Calculated properties

r2SCAN meta-GGA predicts that a (11-26) slab of CaSnB2O6 [R-3] has a surface energy of 1.01 J/m2. DD-r2SCANH with spin-orbit coupling gives BaSiTeO6 [P312] an excess of the least direct gap over the band gap by DD-r2SCANH of 0.21 eV. HSE06 hybrid DFT gives CoAs2O6 [P-31m] (temperature: 300) (remark: without scattering by spins) a lattice thermal conductivity in its best direction at 300 K by the Boltzmann equation in HSE06 of 23.49 W/(m K), a mean lattice thermal conductivity with one isotope of each element at 300 K by the Boltzmann equation in HSE06 of 19.25 W/(m K), a lattice thermal conductivity along a at 300 K by the Boltzmann equation in HSE06 of 23.49 W/(m K), a lattice thermal conductivity along b at 300 K by the Boltzmann equation in HSE06 of 23.49 W/(m K) and a lattice thermal conductivity along c at 300 K by the Boltzmann equation in HSE06 of 10.69 W/(m K). r2SCAN meta-GGA predicts that Al2CuLi5 [Pbam] has a shear modulus of 20 GPa and a Young's modulus of 50 GPa. r2SCAN meta-GGA gives Sn4Au3Li [P63mc] a shear modulus of 23 GPa and a Young's modulus of 62 GPa. r2SCAN meta-GGA predicts that Ti3ON [Imm2] (spin-orbit: if heavy) has a logarithmic mean energy of the phonons that couple in r2SCAN, with any correction for spin-orbit coupling of 23.4 meV, a London penetration depth without defects in r2SCAN, with any correction for spin-orbit coupling of 69 nm, a coherence length without defects in r2SCAN, with any correction for spin-orbit coupling of 41 nm, a spread of the superconducting gap over the Fermi surface in r2SCAN, with any correction for spin-orbit coupling of 54 %, a product of λ and the phonons' mean square energy in r2SCAN, with any correction for spin-orbit coupling of 750 meV² and a thermodynamic critical field at 0 K of 91 mT. anisotropic Eliashberg theory in PBEsol gives Zn2Zr4O [C2/m] a superconducting temperature by anisotropic Eliashberg theory of 5.5 K. r2SCAN+rVV10 gives BaSi6N8 [Imm2] a shear modulus of 115 GPa and a Young's modulus of 283 GPa. G0W0 from r2SCAN gives Sc3Te2S2 [C2/m] a lifetime of electrons at 2 eV by G0W0 of 2.2 fs, an inelastic mean free path of electrons at 2 eV by G0W0 of 0.3 nm, an inelastic mean free path of electrons at 5 eV by G0W0 of 0.76 nm, a lifetime of holes at 2 eV by G0W0 of 9.4 fs and an inelastic mean free path of holes at 2 eV by G0W0 of 3.2 nm. the Boltzmann equation for a metal (on r2SCAN's electron-phonon coupling, with PBEsol's spin-orbit correction) gives Ir2Y2Ge [C2/c] a mean free path of electrons at 300 K in r2SCAN, with any correction for spin-orbit coupling of 2.1 nm, a phonon-limited resistivity at 300 K in r2SCAN, with any correction for spin-orbit coupling of 149.15 μΩ cm, a resistivity at 300 K of a square wire 8 nm wide in r2SCAN, with any correction for spin-orbit coupling of 143.9 μΩ cm, a Drude lifetime of the electrons at 300 K in r2SCAN, with any correction for spin-orbit coupling of 6.5 fs, a ratio of the highest to the lowest resistivity by direction of 2.52 and a phonon-limited resistivity at 300 K along the best direction of 96.50 μΩ cm. HSE06, with r2SCAN's spin-orbit correction gives ReRbO4 [I41/a] a calculated band gap in the photodiode of 5.78 eV. r2SCAN+U predicts that a (31-1) slab of Ni3Ca2O8 [C2/m] (no spin) has an ionization energy of 6.14 eV. phonons alone in r2SCAN, at 300 K predicts that hexagonal NbSi2 has a mean free path of electrons at 300 K in r2SCAN, with any correction for spin-orbit coupling of 8.1 nm and a phonon-limited resistivity at 300 K in r2SCAN, with any correction for spin-orbit coupling of 30.87 μΩ cm. r2SCAN meta-GGA gives W2YLiO8 [P2/c] a net magnetic moment of 0.00 μB/atom. r2SCAN meta-GGA predicts that CuZrGe [Pnma] has a shear modulus of 79 GPa and a Young's modulus of 200 GPa. r2SCAN+rVV10 predicts that δ-GaSe has a bulk modulus of 32 GPa. In experiments on GaSe (P-6m2), the bulk modulus is 35.5 GPa (synchrotron X-ray diffraction in a diamond anvil cell). HSE06, of the electrons alone, at long wavelengths predicts that Ge2TeS [P21/m] has a birefringence of 1.116 and a refractive index of 4.608. optB86b-vdW predicts that NOBr [P21/c] has a volume of 20.2 Å³/atom. BSE on r2SCAN predicts that pre-perovskite TiPbO3 [I4/m] has a linear dichroism of the O K edge of 0.56 Mb and a depth of the O K edge's first peak under the conduction band by the Bethe-Salpeter equation of 0.3 eV. r2SCAN meta-GGA predicts that Zn5Au5Sr2 [Pmmm] has a shear modulus of 30 GPa and a Young's modulus of 81 GPa. r2SCAN meta-GGA predicts that a (101) slab of CoHoSi2 [Cmcm] (no spin) has a work function of 4.16 eV. HSE06 hybrid DFT gives InMg2BiN4 [Pmn21] a lattice thermal conductivity along a at 300 K by the Boltzmann equation in HSE06 of 58.68 W/(m K), a lattice thermal conductivity along b at 300 K by the Boltzmann equation in HSE06 of 34.71 W/(m K), a lattice thermal conductivity along c at 300 K by the Boltzmann equation in HSE06 of 41.41 W/(m K), a free path beyond which half of the heat is carried at 300 K by the Boltzmann equation in HSE06 of 304.9 nm, a mean lattice thermal conductivity with one isotope of each element at 300 K by the Boltzmann equation in HSE06 of 45.84 W/(m K) and a share of the heat-carrying phonons' scattering that is by four-phonon collisions in HSE06 at 300 K of 3.94 %. r2SCAN+rVV10, at 300 K with vibrations predicts that LiAlSe2 [I-42d] has a volume at 300 K with vibrations by r2SCAN of 23.18 Å³ per atom. BSE on r2SCAN predicts that CuRa2O2Cl [R-3m] has a linear dichroism of the O K edge of 1.39 Mb and a depth of the O K edge's first peak under the conduction band by the Bethe-Salpeter equation of 1.2 eV. r2SCAN, of the electrons alone, at long wavelengths gives Al2Cd3Ge3O12 [Ia-3d] a birefringence of 0.000 and a refractive index of 1.916. When it is measured, the refractive index is 1.908 (at 589 nm). a learned potential, harmonic, on a structure that the potential relaxed and DFT didn't gives CdI2-type SiS2 [P-3m1] a lowest optical phonon at Γ (negative if imaginary) by a learned potential of 245 cm⁻¹, a highest phonon at Γ without the LO shift by a learned potential of 592 cm⁻¹, a lowest phonon among the waves that double the cell (negative if imaginary) by a learned potential of 33 cm⁻¹, a most imaginary phonon (negative, or 0 if there is none) by a learned potential of 0 cm⁻¹, a top of the phonon spectrum by a learned potential of 609 cm⁻¹ and a mean phonon frequency by a learned potential of 313 cm⁻¹. As measured, SiS2 (bulk chain structure of edge-sharing tetrahedra, Ibam) has a highest zone-centre phonon of 630 cm⁻¹ (Raman). r2SCAN+rVV10 predicts that a (0001) slab of Bi2Se [P-3m1] has a work function of 4.64 eV. r2SCAN meta-GGA predicts that a (100) slab of Al5RuMn4 [P4/m] has a surface energy of 1.83 J/m2. an optimally tuned hybrid (PBE-based) gives SrZn2O3 [Immm] a tuned share of exact exchange at short range of 26.3 % and a spread of the Wannier function that it's tuned on of 1.15 Å². PBE0 predicts that K2B4O7 [P-1] has a static dielectric constant of 6.6. r2SCAN meta-GGA predicts that rhombohedral MoLu6O12 has a bulk modulus of 164 GPa. r2SCAN meta-GGA predicts that IrTh3Te2 [C2/m] has a net magnetic moment of 0.00 μB/atom.